r2SCAN+rVV10 gives AgMnF3 in Pnma a V/N of 13.2 Å³ per atom. DFT-r2SCAN gives Th₃Mn₂Co₂Si₄ in I4mm, tetragonal a V/N of 18.5 Å³ per atom. r2SCAN+rVV10 gives half-Heusler TaRuSb a V/N of 19.3 Å³ per atom. r2SCAN+rVV10 gives Li₂HfAs₂ in P3̄m1, trigonal a V/N of 18.1 Å³ per atom. DFT-PBE predicts that Zn2NI in Pnma has a V/N of 20.4 Å³ per atom. optB86b-vdW gives BiCuO₂ in P2₁/m, monoclinic a V/N of 16.2 Å³ per atom. DFT-r2SCAN gives Ba13Ni2In4 in C2 a V/N of 49.5 Å³ per atom. r2SCAN+rVV10 gives Na₂ZnS₂ in P4̄2m, tetragonal a V/N of 22.5 Å³ per atom. DFT-r2SCAN predicts that SmIr₂P₂ in P4/nmm, tetragonal has a V/N of 16.3 Å³ per atom. r2SCAN+U gives K₂NiO₃ in Cmcm, orthorhombic a V/N of 16.2 Å³ per atom. r2SCAN+rVV10 gives Tl₂HgGeSe₄ in I4̄2m, tetragonal a V/N of 27.0 Å³ per atom. DFT-r2SCAN gives Zr2ReCo3 in P63/mmc a V/N of 14.8 Å³ per atom. DFT-HSE06 predicts that CsLa₄Sb₃Se₂ in R3m, rhombohedral has a V/N of 35.8 Å³ per atom. DFT-PBE gives La₂HSe₂Cl in Ibam, orthorhombic a V/N of 23.3 Å³ per atom. Measurements on LaB3O6 (C2/c) find a volume of 10.60 Å³/atom (diffraction). DFT-r2SCAN gives LaB3O6 in C2 a V/N of 10.2 Å³ per atom. DFT-r2SCAN predicts that NaZnBi in P4/nmm, tetragonal has a V/N of 25.8 Å³ per atom. DFT-r2SCAN gives Cs9Ni8O17 in C2/m a V/N of 22.3 Å³ per atom. DFT-r2SCAN predicts that LuPtSn in F4̄3m, cubic has a V/N of 23.1 Å³ per atom. r2SCAN+U+rVV10 predicts that MnTcBr₆ in P312, trigonal has a V/N of 28.6 Å³ per atom. DFT-r2SCAN gives ScTi3CN3 in Pm-3m a V/N of 10.0 Å³ per atom. r2SCAN+rVV10 gives CuSc₂InS₄ in Cmcm, orthorhombic a V/N of 19.8 Å³ per atom. DFT-r2SCAN gives KMnH₃ in Pm3̄m, cubic a V/N of 12.3 Å³ per atom. DFT-r2SCAN predicts that PbZrO4 in P-421m has a V/N of 12.4 Å³ per atom. r2SCAN+U predicts that CuCo₆O₇ in C2/m, monoclinic has a V/N of 9.7 Å³ per atom.